Calculated properties

In experiments on unstrained SO2 (Aea2), the volume is 18.45 Å³/atom (143 K, diffraction). HSE06+D3 predicts that SO2 (space group Aea2) (uniaxial strain ε = -2% along [010]) has an average volume per atom of 18.8 A^3/atom. rVV10 predicts that Sb3S4 (space group R-3m) has a mass per unit volume of 4.591 g/cc, an average nearest-neighbor distance of 2.761 Å, a unit-cell parameter a of 4.128 Å, a c of 36.28 Å and a Sb-site bond distance averaged over the first neighbor shell of 2.771 Å. DFT (PBEsol) gives WZn7 (space group I4/mmm) (with the lattice vectors of WNi7) an average nearest-neighbor distance of 2.425 Å and an average Zn-site bond length (12 nearest neighbors) of 2.488 Å. MEAM (force field) predicts that L10 FePd has an average volume per atom of 13.7 A^3/atom.